PBEsol run on tetragonal Cs₂Li₂SSe in P4mm finished: calculated band gap = 2.42 eV
HSE06 run on alpha-Ti in P63/mmc, +1.5% shear strain between [11-20] and [1-100] finished: calculated band gap = 0.00 eV [measured: unstrained Ti (P63/mmc): band gap 0 eV (a metal, no gap)]
mTASK run on orthorhombic AlBN₂ in Pmc2₁ finished: calculated band gap = 5.79 eV
LDA run on Rh2O3(II)-type In₂O₃, -3% (010) biaxial strain finished: calculated band gap = 1.08 eV [measured: unstrained In2O3 (cubic, Ia-3): band gap 2.8 eV (direct)]
HSE06 run on tetragonal Be₂CdHgS₄ in I4̄ finished: calculated band gap = 2.90 eV
HSE06 run on monoclinic AsNaSe₃ in C2/m finished: calculated band gap = 1.76 eV
B3LYP+SOC run on Cd6ZnSe7 in R3m, on the lattice of Cd6ZnS7 finished: calculated band gap = 1.93 eV
HSE06 run on tetragonal BaTe₂Y in P4/mmm finished: calculated band gap = 0.00 eV
HSE06 run on rhombohedral Al₃As₅BGa in R3m, -1.5% (0001) biaxial strain finished: calculated band gap = 1.08 eV
HSE06 run on KBeP in P-6m2 finished: calculated band gap = 1.91 eV
PBEsol+DMFT run on Mo2Co2PtNi in P4/mmm finished: calculated band gap = 0.00 eV
HSE12s run on orthorhombic GePt₃Si₂ in C222, in the unit cell of Pt₃PdSi₂ finished: calculated band gap = 0.00 eV
HSE06 run on rhombohedral C₄Ca₃MgN₈ in R3̄m finished: calculated band gap = 4.83 eV
HSE06 run on cubic MgS₂ in Pa3̄, (001) biaxial strain, ε_∥ = +2%, ε_⊥ = 0 finished: calculated band gap = 3.59 eV
HSE06 run on orthorhombic AgBaS₂ScTe in Cmcm finished: calculated band gap = 1.14 eV
DD-RSH-CAM run on monoclinic Ba₂Bi₂O₂Te₃ in C2/m finished: calculated band gap = 1.67 eV